Computed values

[GGA-PBE] FeNiPdPt (Pmmm, no. 47), under uniaxial strain of +1% in the [001] direction: longest distance from Pd to its first shell of neighbours = 2.737 Å, mean transverse strain = -0.347 %
[GGA-PBEsol] full-Heusler Co2FeIn: lattice constant a = 5.883 Å, density = 9.414 g/cm³, mean distance to the nearest neighbour = 2.547 Å, shortest distance from In to its first shell of neighbours = 2.547 Å, longest distance from In to its first shell of neighbours = 2.547 Å [measured: a = 5.716 Å (diffraction)]